First-principles data

Zn5STe4 (R3m)
functional: LAK
average electron effective mass: 0.20 m₀

cubic CsPbBr₃ (Pm3̄m, cubic)
functional: PBEsol+D3(BJ)
average volume per atom: 39.4 A^3/atom
experimental value: volume 40.45 Å³/atom (diffraction)

bcc W
functional: DFT-PBEsol
elastic stiffness constant C44: 152.1 GPa
polycrystalline Poisson's ratio ν (Hill average): 0.292
polycrystalline P-wave velocity: 5.256 km s⁻¹
S-wave velocity of the polycrystalline material: 2.848 km s⁻¹
Debye temperature from elastic constants: 377.8 K
experimental value: C44 160.7 GPa (single crystal, 298 K), Poisson's ratio 0.28 (polycrystal, 295 K), longitudinal speed of sound 5.22 km/s (ultrasonic), transverse speed of sound 2870 m/s (bcc), Debye temperature 310 K (bcc, 298 K)

Al₂O₃ (R3m, rhombohedral), under uniaxial strain of +1.5% in the [112̄0] direction
functional: GW (G0W0@PBEsol)
calculated minimum direct energy gap: 6.302 eV
experimental value: unstrained Al2O3 (sapphire, R-3c): band gap 9.0 eV (300 K)

ordered Sc₀.₅In₀.₅N (Pmn2₁, orthorhombic), uniaxial ε_[001] = +2.4%, ε⊥ = 0
functional: DFT-PBEsol
lowest q = 0 optical phonon frequency ν_opt (minus sign if imaginary): 95.42 cm^-1
⟨ε∞⟩: 7.067
isotropically averaged refractive index n(λ → ∞): 2.659

B1 CsBr, -4.5% biaxial strain parallel to (001)
functional: DFT-PBE
remark: without LO-TO splitting
top zone-centre optical mode: 91 cm^-1
experimental value: unstrained CsBr (Pm-3m): highest zone-centre phonon 76.39 cm⁻¹ (measured phonon dispersion)

AgCu₂Al (P3m1, trigonal), using the AgCu₂Sn cell parameters
functional: DFT-PBE
remark: doubtful
N(E) within ~0.4 eV of EF: 0.279 states/eV per atom

HfZr3Se8 (P-3m1), +1.6% biaxial strain in the (0001) plane
functional: PBE+D3(BJ)
total energy per atom referenced to zero strain: 5.077 meV atom⁻¹
average in-plane stress (tensile positive): 2.033 GPa